DFT results

compound	symmetry	system	experiment	theory	remark	volume [Å³ per atom]
monoclinic In3Ga4AlAs8	Pm, #6	-	-	PET-OMat-S (machine-learned potential)	-	25.9
tetragonal Na2MnSiSe4	P-4, #81	-0.5% isotropic strain within the (100) plane	-	MACE-MPA-0+D3(BJ) (machine-learned potential)	doubtful: the cells may differ in a second way, such as a distortion that only some of them made, so their differences needn't come from the stated change	23.2
tetragonal Sb2GeTe4	I-4m2, #119	-	-	r2SCAN	-	31.8
trigonal ZrTaC2	P-3m1, #164	-	-	r2SCAN	-	12.0
Ti3PtS8	R-3m	+4.5% biaxial strain in the (0001) plane	-	rev-vdW-DF2	-	20.6
tetragonal Fe2Rh5Ni	I4/mmm, #139	-	-	BEEF-vdW	-	13.5
tetragonal Li2PbGeSe4	I-42m, #121	-	-	r2SCAN	-	24.0
Pd3IrGe4	C2/m	-	-	HSE12s	-	16.2
cubic Mo3IrN	Pm-3m, #221	-	-	r2SCAN	-	13.5
Zn8Se5STe2	F222	-	-	r2SCAN	-	20.1
ZrNi2Si2	I4/mmm	+2% biaxial strain in the (100) plane	unstrained ZrNi2Si2 (I4/mmm): volume = 13.61 Å³/atom (diffraction)	MACE-MPA-0 (machine-learned potential)	-	14.1
rhombohedral Al7As4Sb3	R3, #146	-	-	SevenNet-l3i5 (machine-learned potential)	-	26.7
MgAu2SnSe4	I-4	-	-	PET-MAD-S 1.6 (machine-learned potential)	-	26.8
orthorhombic Ag2CuInS4	Aem2, #39	-	-	PET-OMat-S (machine-learned potential)	-	22.5
graphite (carbon)	P6_3/mmc, #194	uniaxially strained by -0.75% along [1-100]	unstrained C (P63/mmc): volume = 8.82 Å³/atom (diffraction)	r²SCAN+rVV10	-	8.6
orthorhombic ZrPb	Cmcm, #63	-	-	PET-OMat-S (machine-learned potential)	-	25.1